formula & symmetry & theory & remark & V/N [A^3/atom] & measured \\
\hline
IrPd2AgO6 & R3, rhombohedral & PBEsol & - & 11.6 & - \\
GdGa3O6 & C2/m, monoclinic & PBEsol & - & 12.5 & - \\
Zn4Ge4TeSe3 & P3m1, trigonal & PBEsol & - & 19.8 & - \\
MgZnSiO4 & Imma, orthorhombic & rigid-ion Morse (force field) & - & 9.9 & - \\
Hf2Fe2IrRhAl2 & P-4m2, tetragonal & r2SCAN & - & 14.4 & - \\
Ti2NiSi2 & P4/mbm, tetragonal & PBEsol & - & 13.6 & - \\
Ge2SbTeSe2 & Pm, monoclinic & rVV10 & - & 28.8 & - \\
HgSe & Cm, monoclinic & Stillinger-Weber (force field) & - & 28.2 & HgSe (F-43m): volume = 27.98 Å³/atom (diffraction) \\
YTa2Ge2 & I4/mmm, tetragonal & PBEsol & doubtful: it relaxed to a cell whose proportions differ from the given one's by over 8% & 19.0 & - \\
TiVSn & I4/mmm & PET-MAD-S 1.6 (machine-learned potential) & - & 17.8 & - \\
In3Al2P5 & Cm & r2SCAN & - & 23.5 & - \\
LaH2Br & C2/m & HSE06+D3 & - & 18.7 & - \\
SnO2 & P6_322, hexagonal & PBEsol & - & 23.8 & SnO2 (P42/mnm): volume = 11.91 Å³/atom (diffraction) \\
HfZrAu2 & P4mm, tetragonal & OFR2 & - & 19.2 & - \\
Sr3Au2Sn3Pb & Cm & MACE-MPA-0 (machine-learned potential) & doubtful: this method may have relaxed the cell to another structure than the given one & 30.4 & - \\
LiO & P-6m2 & PBEsol & - & 8.2 & LiO (P63/mmc): volume = 8.37 Å³/atom (diffraction) \\
RbCsAu4P2 & F222 & r2SCAN+rVV10 & - & 31.8 & - \\
Ti6Pb2O & P-3m1, trigonal & r2SCAN & - & 16.6 & - \\
ScVO4 & Cmcm, orthorhombic & HSE06 & - & 13.1 & ScVO4 (I41/amd): volume = 11.79 Å³/atom (296 K, diffraction) \\
TaNO & C2/m, monoclinic & SevenNet-l3i5 (machine-learned potential) & - & 13.8 & volume = 13.51 Å³/atom (diffraction) \\
CuSb & P2_1/m, monoclinic & PET-OMat-S (machine-learned potential) & - & 19.1 & - \\
TiW6 & R-3 & r2SCAN & - & 15.9 & - \\
LaRh2NiGa4 & R-3m, rhombohedral & PET-OMat-S (machine-learned potential) & - & 17.3 & - \\
SnSiC4N8 & P-43m, cubic & PET-MAD-S 1.6 (machine-learned potential) & - & 24.1 & - \\
RbO2F2 & C2/m & PBEsol & - & 20.4 & - \\
Ba6PtNi & P-31c, trigonal & PBEsol & - & 45.3 & - \\
LaPtPd4 & Cmmm, orthorhombic & MACE-MPA-0 (machine-learned potential) & - & 19.1 & - \\
Ca2Cu2Ga & C2/c, monoclinic & r2SCAN & - & 20.4 & - \\
CaHgBr2 & R-3m & PET-OMat-S (machine-learned potential) & - & 46.4 & - \\
Mn3CuFe6Al6 & C2, monoclinic & MACE-MPA-0 (machine-learned potential) & - & 11.9 & - \\
TlCdInBr6 & P312, trigonal & HSE06 & - & 36.0 & - \\
Ru2CoNi2Al5 & P4mm, tetragonal & MACE-MPA-0 (machine-learned potential) & - & 12.6 & - \\